Computed values

KSbCl6 [C2/c] was studied in r²SCAN+rVV10, where its highest vibration at Γ, without the longitudinal shift equals 356 cm⁻¹, its strongest Raman line between 120 and 400 cm⁻¹ equals 323 cm⁻¹, its scattering efficiency of the strongest Raman line between 120 and 400 cm⁻¹ equals 1461.3 10⁻⁹ per cm and steradian, its scattering efficiency of all the Raman lines between 120 and 400 cm⁻¹, longitudinal ones aside equals 2082.2 10⁻⁹ per cm and steradian and its share of the strongest Raman line between 120 and 400 cm⁻¹ in the spectrum's area equals 64 %.

Within r2SCAN meta-GGA, dolomite-type BaTi(BO3)2 [R-3] is found to have a highest vibration at Γ, without the longitudinal shift of 1233 cm⁻¹, a strongest Raman line between 120 and 400 cm⁻¹ of 377 cm⁻¹, a scattering efficiency of the strongest Raman line between 120 and 400 cm⁻¹ of 199.8 10⁻⁹ per cm and steradian, a scattering efficiency of all the Raman lines between 120 and 400 cm⁻¹, longitudinal ones aside of 390.7 10⁻⁹ per cm and steradian and a share of the strongest Raman line between 120 and 400 cm⁻¹ in the spectrum's area of 27 %.

AgBiSeCl2 [Cmcm] was studied in r²SCAN+D4, where its highest vibration at Γ, without the longitudinal shift equals 247 cm⁻¹.

MgGe2O4 [P2/m] was studied in r2SCAN meta-GGA, where its highest vibration at Γ, without the longitudinal shift equals 873 cm⁻¹, its scattering efficiency of the strongest Raman line between 120 and 400 cm⁻¹ equals 207.8 10⁻⁹ per cm and steradian, its scattering efficiency of all the Raman lines between 120 and 400 cm⁻¹, longitudinal ones aside equals 480.4 10⁻⁹ per cm and steradian and its share of the strongest Raman line between 120 and 400 cm⁻¹ in the spectrum's area equals 24 %.

LiMgBS3 [P6322] was studied in r2SCAN meta-GGA, where its highest vibration at Γ, without the longitudinal shift equals 810 cm⁻¹, its strongest Raman line between 120 and 400 cm⁻¹ equals 264 cm⁻¹, its scattering efficiency of the strongest Raman line between 120 and 400 cm⁻¹ equals 68.3 10⁻⁹ per cm and steradian, its scattering efficiency of all the Raman lines between 120 and 400 cm⁻¹, longitudinal ones aside equals 129.4 10⁻⁹ per cm and steradian and its share of the strongest Raman line between 120 and 400 cm⁻¹ in the spectrum's area equals 24 %.

LiBI4 [I-4] was studied in r²SCAN+rVV10, where its highest vibration at Γ, without the longitudinal shift equals 506 cm⁻¹, its strongest Raman line between 120 and 400 cm⁻¹ equals 167 cm⁻¹, its scattering efficiency of the strongest Raman line between 120 and 400 cm⁻¹ equals 457.4 10⁻⁹ per cm and steradian, its scattering efficiency of all the Raman lines between 120 and 400 cm⁻¹, longitudinal ones aside equals 473.5 10⁻⁹ per cm and steradian and its share of the strongest Raman line between 120 and 400 cm⁻¹ in the spectrum's area equals 37 %.

Within r²SCAN+rVV10, BiBrCl2 [Pnma] is found to have a highest vibration at Γ, without the longitudinal shift of 278 cm⁻¹, a strongest Raman line between 120 and 400 cm⁻¹ of 240 cm⁻¹, a scattering efficiency of the strongest Raman line between 120 and 400 cm⁻¹ of 1944.9 10⁻⁹ per cm and steradian, a scattering efficiency of all the Raman lines between 120 and 400 cm⁻¹, longitudinal ones aside of 3940.6 10⁻⁹ per cm and steradian and a share of the strongest Raman line between 120 and 400 cm⁻¹ in the spectrum's area of 31 %.

Within r²SCAN+rVV10, Li4BaCd [P-3m1] is found to have a highest vibration at Γ, without the longitudinal shift of 354 cm⁻¹, a lowest optical vibration of 19 cm⁻¹ and a frequency of Ba in step with its own copies of 50 cm⁻¹.

Within r²SCAN+rVV10, ordered YBr1.5Cl1.5 [R3] is found to have a highest vibration at Γ, without the longitudinal shift of 264 cm⁻¹, a strongest Raman line between 120 and 400 cm⁻¹ of 192 cm⁻¹, a scattering efficiency of the strongest Raman line between 120 and 400 cm⁻¹ of 131.1 10⁻⁹ per cm and steradian, a scattering efficiency of all the Raman lines between 120 and 400 cm⁻¹, longitudinal ones aside of 186.7 10⁻⁹ per cm and steradian and a share of the strongest Raman line between 120 and 400 cm⁻¹ in the spectrum's area of 36 %.

As measured, LaTaO4 (P21/c) has a highest zone-centre phonon of 832 cm⁻¹ (polycrystal, 97.5% dense, infrared reflectivity fit). LaTaO4 [C2/c] was studied in r2SCAN meta-GGA, where its highest vibration at Γ, without the longitudinal shift equals 803 cm⁻¹, its scattering efficiency of the strongest Raman line between 120 and 400 cm⁻¹ equals 178.2 10⁻⁹ per cm and steradian, its scattering efficiency of all the Raman lines between 120 and 400 cm⁻¹, longitudinal ones aside equals 478.9 10⁻⁹ per cm and steradian and its share of the strongest Raman line between 120 and 400 cm⁻¹ in the spectrum's area equals 18 %.

CsCaAs [P4/nmm] was studied in r²SCAN+rVV10, where its highest vibration at Γ, without the longitudinal shift equals 224 cm⁻¹.

ordered Ba0.5Ca0.5TiO3 [R3] was studied in r2SCAN meta-GGA, where its highest vibration at Γ, without the longitudinal shift equals 806 cm⁻¹, its strongest Raman line between 120 and 400 cm⁻¹ equals 290 cm⁻¹, its scattering efficiency of the strongest Raman line between 120 and 400 cm⁻¹ equals 2342.3 10⁻⁹ per cm and steradian, its scattering efficiency of all the Raman lines between 120 and 400 cm⁻¹, longitudinal ones aside equals 4520.3 10⁻⁹ per cm and steradian and its share of the strongest Raman line between 120 and 400 cm⁻¹ in the spectrum's area equals 39 %.